DFT results

We ran DFT-HSE06 on RbAgNiF$_{6}$ (rubidium silver nickel fluoride) (P312, #149) and found that its calculated least direct gap is 2.46 eV.

When lautarite CaI$_{2}$O$_{6}$ is calculated with DFT-HSE06, the calculated least direct gap is 5.13 eV, the calculated band gap with spin-orbit coupling is 5.02 eV and the calculated least direct gap with spin-orbit coupling is 5.07 eV.

When Hf2Se3S (alloy, P-3m1) is measured, the band gap is 1.35 eV (300 K, optical absorption edge). When Hf$_{2}$Se$_{3}$S (P$\bar{3}$m1, #164) is calculated with DFT-HSE06, the calculated least direct gap is 1.36 eV, the calculated band gap with spin-orbit coupling is 1.05 eV and the calculated least direct gap with spin-orbit coupling is 1.18 eV.

We ran DFT-HSE06 on Rb$_{2}$Y$_{2}$HfSe$_{6}$ (rubidium yttrium hafnium selenide) (C2/m, #12) and found that its calculated least direct gap is 2.93 eV, its calculated band gap with spin-orbit coupling is 2.23 eV and its calculated least direct gap with spin-orbit coupling is 2.91 eV.

When PH$_{2}$F$_{3}$ (Cmc2$_{1}$, #36) is calculated with DFT-HSE06, the calculated least direct gap is 8.60 eV and the calculated band gap with spin-orbit coupling is 8.56 eV.

As measured, PbS (Fm-3m) has a smallest direct gap of 0.41 eV (rocksalt, 300 K, direct) and a band gap of 0.42 eV (NaCl type). When rock-salt PbS is calculated with DFT-HSE06, the calculated least direct gap is 0.80 eV, the calculated band gap with spin-orbit coupling is 0.30 eV and the calculated least direct gap with spin-orbit coupling is 0.30 eV.

We ran DFT-HSE06 on YNa$_{2}$SbTe$_{4}$ (P2/m, #10) and found that its calculated least direct gap is 1.72 eV, its calculated band gap with spin-orbit coupling is 1.31 eV and its calculated least direct gap with spin-orbit coupling is 1.51 eV.

We ran DFT-HSE06 on orthorhombic barium tin fluoride BaSnF4 (Amm2, orthorhombic) and found that its calculated least direct gap is 5.45 eV, its calculated band gap with spin-orbit coupling is 4.25 eV and its calculated least direct gap with spin-orbit coupling is 5.43 eV.